At the EAM (force field) level, MgAg2 [Cmcm] (at 8 GPa) shows a volume of 17.2 Å³/atom.

According to rev-vdW-DF2, orthorhombic ordered W0.25Mo0.75Te2 [No. 44] (under uniaxial strain of -0.75% in the [100] direction) has a theoretical band gap of 0.73 eV.

At the PBE level, CdV2O6 [Fm-3m] (at 20 GPa) shows a lattice constant a of 7.277 Å, a density of 5.349 g/cm³, a mean distance to the nearest neighbour of 1.903 Å, a shortest distance from V to its first shell of neighbours of 1.819 Å, a longest distance from V to its first shell of neighbours of 1.819 Å and a change in volume of -8.296 %. Measurements on CdV2O6 (C2/m) at ambient pressure find a density of 4280 kg/m³.

According to PBE+U, monoclinic Y5V2O12 [No. 12] has a lattice constant a of 12.22 Å, a lattice constant b of 5.783 Å, a lattice constant c of 7.323 Å and a β of the conventional cell of 107.5 °.

At the PBEsol level, NbVO5 [Cm] (+2.4% biaxial strain in the (010) plane, other dimensions held) (remark: doubtful) shows a mean in-plane stress, positive in tension of 5.369 GPa.

According to r2SCAN, Ru4HfTaSi4 [P4/mmm] (on the lattice of Ru4HfZrSi4) has a density of states within about 0.2 eV of the Fermi level of 0.459 states/eV per atom.

At the MACE-MPA-0 (machine-learned potential) level, orthorhombic TiW [No. 65] shows a lowest optical phonon at the zone centre (negative if imaginary) of 139.4 cm⁻¹.

At the PBEsol level, orthorhombic V2F [No. 69] (fixed Ta2F cell) shows a lowest optical phonon at the zone centre (negative if imaginary) of 112.5 cm⁻¹.

At the PBE level, orthorhombic W2MoO9 [No. 65] (biaxially strained by +1% in the (001) plane) shows a longest distance from Mo to its first shell of neighbours of 1.928 Å and a strain normal to the (001) plane of -0.117 %.

At the r2SCAN level, rock-salt HfC [Fm-3m] shows a density of states at the Fermi level of 0.122 states/eV per atom.

According to LAK, Sc2GaAlN4 [P3m1] has a hole mass (harmonic mean over directions) of 3.528 m_e.

At the LDA level, ScAl3N4 [Pm-3m] (+3% uniaxial strain along [110]) shows a theoretical band gap of 1.67 eV.

At the LDA level, hexagonal W3VS8 [No. 187] (biaxially strained by -2.25% in the (0001) plane) shows a magnetic moment of 0.00 μB/atom.

At the PBE level, Mn2PtZn [P4mm] (remark: not the ground state) shows a theoretical band gap of 0.00 eV.

At the PBEsol level, tetragonal SrCaRu2O6 [No. 121] (remark: doubtful: it includes the strain energy of another functional's geometry) shows a formation energy of -1.99 eV/atom.

According to GFN1-xTB (tight binding), orthorhombic ordered W0.25Mo0.75S2 [No. 44] (biaxially strained by -1.2% in the (010) plane) (remark: doubtful: it relaxed to a cell whose proportions differ from the given one's by over 8%) has a hole mass (harmonic mean over directions) of 1.032 m_e, an energy relative to the unstrained cell of 3.231 meV/atom and a mean in-plane stress, positive in tension of -2.501 GPa.

At the HSE06@PBE level, orthorhombic InB7N8 [No. 35] (at p = 8 GPa) shows a theoretical band gap of 3.82 eV.

At the LDA level, CuAu-ordered InGaP2 [P-4m2] shows a bulk modulus of 81 GPa.

At the PET-OMat-S (machine-learned potential) level, tetragonal GeHf5N8 [No. 82] (biaxially strained by -2.25% in the (001) plane) shows an energy relative to the unstrained cell of 5.016 meV/atom and a mean in-plane stress, positive in tension of -1.778 GPa.

According to PBEsol, orthorhombic Sr2ZrTiO6 [No. 38] (remark: doubtful) has an electron effective mass of 2.49 m_e.

At the SevenNet-0 (machine-learned potential) level, orthorhombic V2TaNbO8 [No. 21] shows a volume of 12.9 Å³/atom.

At the PBE0 level, orthorhombic MoCrO6 [No. 38] (biaxially strained by +3.6% in the (001) plane) shows a theoretical band gap of 2.98 eV.

According to SevenNet-0+D3(BJ) (machine-learned potential), tetragonal ordered Cd0.2Hg0.8S [No. 119] has a formation energy of -0.30 eV/atom.

At the Stillinger-Weber (force field) level, trigonal ordered Hg0.25Zn0.75Te [No. 156] (biaxially strained by +3% in the (11-20) plane) shows a volume of 30.4 Å³/atom.

At the r2SCAN level, orthorhombic Pb3HfZr2O9 [No. 65] shows a theoretical band gap of 2.89 eV.

According to MACE-MPA-0 (machine-learned potential), tetragonal NaLaHf2O6 [No. 123] has a shear modulus (Hill average) of 79.46 GPa, a Young's modulus (Hill average) of 206.8 GPa, an elastic constant C11 of 318.4 GPa, an elastic constant C12 of 79.98 GPa, an elastic constant C13 of 108.8 GPa and an elastic constant C33 of 331.5 GPa.

According to PBE+D3(BJ), BiSb [P63mc] has a density of states within about 0.2 eV of the Fermi level of 0.313 states/eV per atom, a mean Fermi velocity of 2.972 10⁵ m/s and an energy relative to the R3m structure of 218.3 meV/atom.

According to SevenNet-l3i5 (machine-learned potential), triclinic ZrGe2S2O4 [No. 1] (remark: without LO-TO splitting) has a highest zone-center phonon of 788 cm-1.

At the PBE+D2 level, rhombohedral ordered Sc0.8Al0.2N [No. 166] (remark: doubtful: it includes the strain energy of another functional's geometry) shows a formation energy of -1.85 eV/atom.

According to PBE, a 2D slab of ordered In0.75Ga0.25Se (remark: doubtful) has an ionization potential of 5.95 eV.

At the revPBE level, rocksalt TiN [No. 225] shows a volume of 9.8 Å³/atom. Experimentally, it has a volume of 9.51 Å³/atom (diffraction).

At the PBE+D4 level, AlB3N4 [Imm2] (at 4 GPa) shows a volume of 9.3 Å³/atom.